First-principles data

BaPbMo2O6 (space group Fm-3m) / HSE06 hybrid DFT / calculated band gap 0.00 eV
InGa3BP5 (space group R3m) / HSE06 hybrid DFT / calculated band gap 0.89 eV
Sb4AlNAs4 (space group I-4), uniaxial [110] strain of -0.5% / HSE06 hybrid DFT (remark: doubtful) / calculated band gap 0.29 eV
ZrFe4Pd (space group F-43m) / HSE06 hybrid DFT / calculated band gap 0.00 eV
h-magnesium monoxide (space group P6_3/mmc), (11-20)-plane biaxial strain: +0.75% / DFT (PBEsol) / calculated band gap 3.25 eV; vs measured: unstrained MgO (phase not stated): band gap = 7.8 eV (bulk value, approximate)
Cu2HOCl (space group P4mm) / HSE06+D3(BJ) / calculated band gap 1.70 eV
Y2S2Se (space group Immm), on the lattice of Sc2S2Se / optB86b-vdW / calculated band gap 1.08 eV
Ge2STe3 (space group Cm), (001)-plane biaxial strain: +1.6% / HSE06+D3(BJ) (remark: doubtful: a label or description may not fit the structure that was computed) / calculated band gap 0.45 eV
lanthanum nickel dicarbide (space group Amm2) / vdW-DF-C09 / calculated band gap 0.00 eV; vs measured: band gap = 0 eV (CeNiC2 type, a metal, no gap)
TaW3Mo4 (space group Pmmm) / WC / calculated band gap 0.00 eV
Li2ZnSiTe4 (space group I-42m) / HSE06 hybrid DFT / calculated band gap 1.84 eV
CsNaMg2As2 (space group P4mm) / HSE06 hybrid DFT / calculated band gap 1.41 eV
CaScZn4 (space group Pmmm), (001)-plane biaxial strain: -1% / HSE06 hybrid DFT / calculated band gap 0.00 eV
Cu3Te2 (space group R32) / DFT-LDA / calculated band gap 0.00 eV
Ge3S3SeTe2 (space group P31m) / rVV10 / calculated band gap 0.00 eV
LaCu2Sn3 (space group P6/mmm) / SG4 / calculated band gap 0.00 eV
AlPS2Se2 (space group C2) / DD-RSH-CAM / calculated band gap 3.31 eV
SnGeSi4 (space group P3m1) / HSE06 hybrid DFT / calculated band gap 0.66 eV
AgZn2AlSeS3 (space group Cm) / GW (G₀W₀@r2SCAN) / calculated band gap 3.03 eV
V2FeW (space group P4/mmm) / HSE06 hybrid DFT / calculated band gap 0.00 eV
nickelous oxide (space group R-3m), uniaxial [1-100] strain of -2% / PBEsol+DMFT / calculated band gap 4.63 eV; vs measured: unstrained NiO (R-3m): band gap = 3.5 eV (4 K, optical reflectivity)
zirconium orthogermanate (space group Cmmm), (001)-plane biaxial strain: +1.5% / HSE06 hybrid DFT / calculated band gap 3.01 eV
In3AlAsSb3 (space group Cm) / HSE06 hybrid DFT / calculated band gap 0.40 eV
iron thiochromite (space group C2/m), pressure: 3 GPa / HSE06 hybrid DFT / calculated band gap 0.00 eV